In experiments on unstrained CsMnI3 (P63/mmc), the ordered moment is 3.7 μB (powder, for Mn, neutron diffraction). PBEsol gives CsMnI₃ (cesium manganese iodide) in P6₃/mmc (+3% (0001) biaxial strain, out-of-plane dimension fixed) a max. atomic spin moment ms of 4.329 μB.